Computed values

Formula & Symmetry & System & experimental value & Theory & Remark & Result \\
\hline
CuTe & P63/mmc & - & - & optB86b-vdW & - & density of states within about 0.4 eV of the Fermi level 0.338 states/eV per atom \\
TiNb3Ru8Al4 & R-3m & +2.4% (0001) biaxial strain & - & PBEsol & - & volume 15 Å³ per atom \\
chalcopyrite MgSiP2 & I-42d & -1.5% biaxial strain in the (001) plane & - & LDA & - & hole mass (harmonic mean over directions) 0.336 m_e \\
ordered LiFeP0.5As0.5 & P4mm & -2.25% strain along [001], no Poisson relaxation & - & PBE & - & density of states within about 0.2 eV of the Fermi level 0.562 states/eV per atom \\
tetragonal rutile tin dioxide & - & -1.5% uniaxial deformation along [100] & unstrained SnO2 (P42/mnm): volume = 11.92 Å³/atom (diffraction) & PBEsol & - & volume 12 Å³ per atom \\
RuNi2Cu2 & C2/m & +3% (100) biaxial strain & - & LDA & - & net moment 0.1 μB per atom \\
CdNiSe2 & R3m & - & - & r2SCAN & - & net moment 0.4 μB per atom \\
HfZrSiO6 & P3m1 & - & - & PBEsol & - & mean electron mass 1.37 electron masses \\
Mn3Co3Pt2 & P-4m2 & +1% strain along [001], no Poisson relaxation & - & PBE & - & density of states within about 0.2 eV of the Fermi level 1.448 states/eV per atom; spin polarisation near the Fermi level -11.64 %; largest spin moment on one atom 3.301 μB; energy relative to the unstrained cell 0.586 meV/atom; uniaxial stress, positive in tension 1.491 GPa \\
M'-type yttrium tantalate & - & -2.25% (001) biaxial strain & unstrained YTaO4 (C2/c): band gap = 5.0 eV (transmittance) & HSE06@PBE & - & calculated smallest direct gap 6.386 eV \\
InAlO3 & R-3c & - & - & HSE06@PBE & - & calculated band gap 3.5 eV \\
pyrite-type platinum diphosphide & Pa-3 & +3% biaxial (001) strain at constant perpendicular cell length & - & PBEsol & - & mean electron mass 0.20 electron masses \\
BeZn3S4 & P3m1 & - & - & PBEsol+D3(BJ) & - & volume 18 Å³ per atom \\
AgCuO & Cmcm & +3% biaxial strain in the (100) plane & - & GLLB-SC & - & hole mass (harmonic mean over directions) 1.044 m_e \\
NbTi3O8 & Pmm2 & - & - & PBEsol & - & energy of formation -3.0 eV per atom \\
KLiTa2O6 & R32 & at 4 GPa & - & SevenNet-0 (machine-learned potential) & - & volume 12 Å³ per atom \\
AlVAs2I2 & Amm2 & +3% uniaxial deformation along [100] & - & PBE+D3(BJ) & - & density of states within about 0.4 eV of the Fermi level 0.506 states/eV per atom; largest spin moment on one atom 2.342 μB; energy relative to the unstrained cell 2.793 meV/atom; uniaxial stress, positive in tension 1.138 GPa \\
YTiO2S & P4/mmm & - & - & MACE-MPA-0 (machine-learned potential) & without LO-TO splitting & top optical phonon 439 cm⁻¹ \\
Pd6AlBi & P4/mmm & -1% uniaxial deformation along [001] & - & r2SCAN & doubtful & density of states within about 0.2 eV of the Fermi level 0.271 states/eV per atom \\
ordered In0.375Al0.625Sb & Cm & +3% (010) biaxial strain & - & B3LYP+D3(BJ) & - & calculated smallest direct gap 1.151 eV \\
PbHgSeTe & R3m & - & - & PBEsol & - & density of states within about 0.2 eV of the Fermi level 0.287 states/eV per atom; mean Fermi velocity 5.918 10⁵ m/s \\
cubic germanium telluride & Fm-3m & - & GeTe (R3m): formation enthalpy = -7.8 kcal/mol (298 K) & PBEsol & - & energy of formation -0.1 eV per atom \\
Ti4CrN5 & I4/m & - & - & r2SCAN & - & energy of formation -1.7 eV per atom \\
wurtzite cadmium telluride & - & under an applied pressure of 1 GPa & - & Stillinger-Weber (force field) & - & lowest optical phonon at the zone centre (negative if imaginary) 53.59 cm⁻¹ \\